ScPdGe (P-62m): calculated and measured properties

### Lattice constant a
| source | value | notes |
|---|---|---|
| DFT (PBEsol) | 6.653 Å | calculated |
| measured | 6.704 Å | ZrNiAl type |
| measured | 6.718 Å | hexagonal ZrNiAl type, 300 K, powder X-ray diffraction |
| measured | 6.708 Å | Guinier powder X-ray diffraction |

### Superconducting temperature
| source | value | notes |
|---|---|---|
| anisotropic Eliashberg theory in PBEsol | 1.8 K | calculated |
| r²SCAN, by McMillan's formula | 2.9 K | calculated |
| r²SCAN, by Allen and Dynes formula | 3 K | calculated |
| r2SCAN meta-GGA | 2.6 K | calculated |
| isotropic Eliashberg theory in r²SCAN | 2.6 K | calculated |
| isotropic Eliashberg theory in PBEsol | 1.6 K | calculated |
| measured | 0.9 K | by resistivity and heat capacity, on a polycrystal |

### Band gap
| source | value | notes |
|---|---|---|
| DFT (PBE) | 0.00 eV | calculated |
| HSE06 hybrid DFT | 0.00 eV | calculated |
| HSE03 | 0.00 eV | calculated |
| AM05 | 0.00 eV | calculated |
| r²SCAN+rVV10 | 0.00 eV | calculated |
| DFT (PBEsol) | 0.00 eV | calculated |
| MS-PBEl | 0.00 eV | calculated |
| r2SCAN meta-GGA | 0.00 eV | calculated |
| measured | 0 eV | a metal, no gap |